MoCrSi2 (P21), (001) face, 14.1 Å thick layer / PBE / magnetic moment per atom 0.20 μ_B/atom
CeFeNiSi (Cmcm), (001) surface, 8.0 Å film / PBE (remark: doubtful) / magnetic moment per atom 0.10 μ_B/atom
MgCoF4 (Cmmm), (010) surface, 13.2 Å film / PBEsol+U / magnetic moment per atom 0.50 μ_B/atom
MnFe2Ni3 (Pmmm), (110) face, 4.0 Å thick layer / PBEsol / magnetic moment per atom 1.88 μ_B/atom
TiS, (10-10) slab, ca. 8 Å thick, outermost sulfur exchanged for tellurium / PBE / magnetic moment per atom 0.28 μ_B/atom
CrSiTe3 (R-3) / rev-vdW-DF2 / magnetic moment per atom 0.60 μ_B/atom; vs measured: saturation moment per atom 0.56 μB (single crystal, 2 K, vibrating sample magnetometry)
NiCu (P4/nmm), (001) surface, 7.0 Å film / WC / magnetic moment per atom 0.20 μ_B/atom
Cd2FeCoBr8, nanosheet / HSE06 / magnetic moment per atom 0.58 μ_B/atom
VAg3 (Pm-3m) / PBE / magnetic moment per atom 0.88 μ_B/atom
PtNi2 (Immm), (100) face, 4.0 Å thick layer / PBE / magnetic moment per atom 0.69 μ_B/atom
RuFe2Ni (P4/mmm), (110) surface, 8.4 Å film / PBEsol / magnetic moment per atom 1.20 μ_B/atom
CoZnTe2 (R3m), (11-20) surface, 6.2 Å film / PBE / magnetic moment per atom 0.46 μ_B/atom
MnFeCoPd3Ni6 (Pm) / optB88-vdW / magnetic moment per atom 1.08 μ_B/atom
Heusler MnCo2Sb (Fm-3m) / PBEsol / magnetic moment per atom 1.48 μ_B/atom
CoZn (P63/mmc), (10-10) surface, 9.0 Å film / WC / magnetic moment per atom 0.67 μ_B/atom
Fe2Co3 (I4/mmm), (001) face, 21.3 Å thick layer / PBE / magnetic moment per atom 2.11 μ_B/atom